With evGW0, we obtain for KBH4 (space group P42/nmc) a calculated band gap of 10.21 eV. Calculations on Mg5Mn2O8 (space group Immm) with r2SCAN yield a calculated band gap of 0.81 eV. Calculations on hexagonal YbCuPb intermetallic (space group No. 194) with r2SCAN yield a calculated band gap of 0.00 eV. With r2SCAN, we obtain for hexagonal rubidium manganese oxide RbMnO2 (space group No. 190) a calculated band gap of 0.00 eV. Calculations on monoclinic scandium zirconium chloride Sc2ZrCl4 (space group No. 12) with HSE06 yield a calculated band gap of 0.60 eV. When B1 P1 (sphalerite) is measured, the band gap is 2.1 eV (298 K, approximate). Calculations on hexagonal B1 P1 (space group No. 186) with PBE yield a calculated band gap of 1.34 eV. Calculations on monoclinic F4 Lu2 O3 Zr1 (space group No. 5) with r2SCAN yield a calculated band gap of 5.36 eV. When In0.5Al0.5N (alloy, wurtzite, P63mc) is measured, the optical gap is 2.56 eV (film, sputtered on sapphire, degenerate n-type 10^20-10^21 cm-3, Burstein-Moss shifted). With r2SCAN, we obtain for tetragonal ordered In0.5Al0.5N (space group No. 122) a calculated band gap of 1.81 eV. With PBE, we obtain for monoclinic Mg1 Nd2 O6 Si1 (space group No. 14) (remark: 4f levels left out) a calculated band gap of 4.24 eV. With HSE06, we obtain for triclinic Br1 Cl5 Pd3 (space group No. 1) a calculated band gap of 2.04 eV. Calculations on tetragonal barium iron selenide BaFe2Se4 (space group No. 87) with HSE06 yield a calculated band gap of 1.88 eV. Calculations on monoclinic potassium thallium iodide K4TlI5 (space group No. 12) with PBE yield a calculated band gap of 3.62 eV. Calculations on monoclinic Br12 Se2 W3 (space group No. 12) with HSE06 yield a calculated band gap of 1.35 eV. With r2SCAN, we obtain for tetragonal TiNbGa2 intermetallic (space group No. 139) a calculated band gap of 0.00 eV. Experimentally, PbSe (Fm-3m) has a band gap of 0.26 eV (295 K, optical absorption edge). With r2SCAN+rVV10, we obtain for hexagonal lead selenide PbSe (space group No. 194) a calculated band gap of 0.13 eV. With r2SCAN, we obtain for CeCo2B2C (space group I4/mmm) a calculated band gap of 0.00 eV. Experiment gives CsF (Fm-3m) a band gap of 9.8 eV (NaCl structure). With DD-r2SCANH with spin-orbit coupling, we obtain for rock salt CsF a calculated band gap of 10.15 eV. Calculations on monoclinic Ca1 I4 Si1 Sr3 (space group No. 12) (start: r²SCAN) with GW (G₀W₀@r2SCAN) yield a calculated band gap of 1.23 eV. With DD-r2SCANH, we obtain for LiAlTiO4 (space group Imma) a calculated band gap of 5.45 eV. With GW (G₀W₀@HSE06), we obtain for CsKH2 (space group I41/amd) (start: HSE06) a calculated band gap of 5.45 eV. Measurements on MgTiO3 (R-3) find a band gap of 3.7 eV (geikielite). With an optimally tuned hybrid, we obtain for geikielite (MgTiO3) a calculated band gap of 5.98 eV. Calculations on orthorhombic silver manganese telluride Ag2MnTe3 (space group No. 44) with r2SCAN yield a calculated band gap of 0.00 eV. With r2SCAN+U, we obtain for rhombohedral manganese fluoride MnF (space group No. 166) a calculated band gap of 1.36 eV. With HSE06, we obtain for monoclinic In2 O6 Rb1 Sb1 (space group No. 12) a calculated band gap of 3.98 eV.